SevenNet-0 (machine-learned potential) predicts that orthorhombic Ag2 Al1 La2 in Immm has a volume of 25.7 Å³/atom. r2SCAN+SOC predicts that trigonal C3 Si1 Ta8 in P-3m1 has a volume of 14.8 Å³/atom. PET-OMat-S (machine-learned potential) predicts that tetragonal Ag1 Si1 Zn5 in P4/mmm has a volume of 16.3 Å³/atom. MS2 predicts that hexagonal Mo1 P1 in P63/mmc has a volume of 14.4 Å³/atom. When Mo1 P1 (P-6m2) is measured, the volume is 14.35 Å³/atom (diffraction).